When a Zn dopant on a Si site (Zn<sub>Si</sub>) in ThCr2Si2-type GdIr<sub>2</sub>Si<sub>2</sub> (on 1 of 10 sublattice sites) is calculated with PBEsol (remark: not the ground state), the density of states within about 0.4 eV of the Fermi level is 0.377 states/eV per atom, the spin polarisation near the Fermi level is -11.37 %, the net spin moment of the cell is 34.88 μB and the largest spin moment on one atom is 6.965 μB.
When ZrMoTiSe<sub>3</sub>Te<sub>3</sub> (space group Cm, No. 8) is calculated with r²SCAN+rVV10 (remark: doubtful: the cell and its end members may not have kept one structure), the energy of mixing from Mo2TiSe3Te3 and Zr2TiSe3Te3 in the Cm structure is 96.83 meV/atom.
We ran r2SCAN on the (110) surface of Hf3Fe2Cu (space group P4/mmm) (4.4 Å film) (remark: doubtful) and found that its density of states within about 0.2 eV of the Fermi level is 0.770 states/eV per atom.
When the (101) Ru<sub>2</sub>Ir<sub>3</sub>Zn surface (space group P4/mmm, No. 123) (13.1 Å slab) is calculated with BLYP, the density of states within about 0.2 eV of the Fermi level is 0.951 states/eV per atom.
When the (110) Ba<sub>2</sub>Nb<sub>2</sub>O<sub>7</sub> surface (space group C2/m, No. 12) (12.4 Å slab) is calculated with HISS+SOC, the calculated band gap is 6.3 eV.
We ran HSE06 on a neutral missing Ti atom (v<sub>Ti</sub>) in TiIrGe (space group Pnma, No. 62) (24-site supercell, all Δμ = 0 relative to the elemental phases) (remark: doubtful: it includes the strain energy of another functional's geometry) and found that its formation energy is 2.5 eV.
When Ag3Al (space group P-6m2) is calculated with AM05, the density of states within about 0.2 eV of the Fermi level is 0.195 states/eV per atom.
When a Nb dopant on a Zn site (Nb<sub>Zn</sub>) in ZnTe (zinc telluride) (space group P6<sub>4</sub>22, No. 181) (on 1 of 12 sublattice sites) is calculated with vdW-DF-cx, the net spin moment of the cell is 3.001 μB and the largest spin moment on one atom is 2.019 μB.
We ran HSE06 on Zr<sub>4</sub>Mo<sub>4</sub>SiGe<sub>3</sub> (space group Pm, No. 6) (remark: doubtful: it includes the strain energy of another functional's geometry) and found that its energy of mixing from ZrMoSi and ZrMoGe in the Pnma structure is -0.669 meV/atom.
When Ba<sub>2</sub>InTe<sub>4</sub> (space group P2<sub>1</sub>/m, No. 11) is calculated with PET-OMat-S (machine-learned potential) (remark: without LO-TO splitting), the highest zone-center phonon is 179 cm-1.
We ran r2SCAN on the (110) WSnS<sub>3</sub>Se surface (space group Imm2, No. 44) (5.1 Å slab) (remark: doubtful) and found that its density of states within about 0.2 eV of the Fermi level is 0.344 states/eV per atom.
We ran HISS on neutral Cs on the Sr site (Cs<sub>Sr</sub>) in Cs<sub>2</sub>Sr<sub>2</sub>AsSb (space group P4mm, No. 99) (periodic cell with 24 atoms) (remark: doubtful: the k-mesh, or the interpolation on it, may be too coarse) and found that its calculated widest gap near the Fermi level is 1.059 eV.
When the (0001) IrRh<sub>3</sub>Cu<sub>3</sub> surface (space group P6<sub>3</sub>/m, No. 176) (6.5 Å slab) is calculated with r²SCAN+SOC, the density of states within about 0.2 eV of the Fermi level is 1.070 states/eV per atom.
We ran HSE06 on a neutral missing Sn atom (v<sub>Sn</sub>) (site 2 of 3) in InAuNiSn (space group P3m1, No. 156) (36-site supercell, all Δμ = 0 relative to the elemental phases) (remark: doubtful: it includes the strain energy of another functional's geometry) and found that its formation energy is 1.9 eV.
When a P dopant on an Al site (P<sub>Al</sub>) in NiAl<sub>2</sub>O<sub>4</sub> (nickel aluminate) (space group I4<sub>1</sub>/amd, No. 141) (on 1 of 8 sublattice sites) is calculated with r2SCAN (remark: doubtful: it includes the strain energy of another functional's geometry), the substitution energy is 4.1 eV.
We ran PBEsol on the (0001) D019 La<sub>3</sub>Al surface (5.4 Å slab) and found that its work function is 3.2 eV.
When DyCuAs<sub>2</sub> (space group P4/nmm, No. 129) is calculated with BEEF-vdW, the magnetic moment is 1.2 μB/atom.
We ran r²SCAN+SOC on the (010) Ba<sub>2</sub>HgPSb surface (space group P2<sub>1</sub>/m, No. 11) (11.7 Å slab) and found that its ionization potential is 3.7 eV.
We ran HSE06 on the (111) AuCu3-type USn<sub>3</sub> surface (5.2 Å slab) (remark: not the ground state; doubtful: it includes the strain energy of another functional's geometry) and found that its surface energy is 0.5 J/m2.
As measured, Ba2ZnBi2 (Ibam) has a volume of 36.96 Å³/atom (200 K, diffraction). When Ba<sub>2</sub>ZnBi<sub>2</sub> (space group Ibam, No. 72) is calculated with r2SCAN, the volume is 38 Å³/atom.
When the (10-10) Ca<sub>2</sub>Cu<sub>3</sub>Zn surface (space group P6<sub>3</sub>/mmc, No. 194) (13.8 Å slab) is calculated with r2SCAN, the work function is 2.5 eV.
We ran HSE06 on the (100) surface of CsLiCdTe2 (space group I-4m2) (4.6 Å film) and found that its calculated band gap is 2.8 eV.
When HfTiSnS6 (space group Cm) is calculated with LDA, the electron effective mass is 0.72 m_e.
We ran r2SCAN on a Cr dopant on a W site (Cr<sub>W</sub>) in W<sub>2</sub>B (ditungsten boride) (space group I4/mcm, No. 140) (on 1 of 16 sublattice sites) and found that its density of states within about 0.4 eV of the Fermi level is 0.525 states/eV per atom.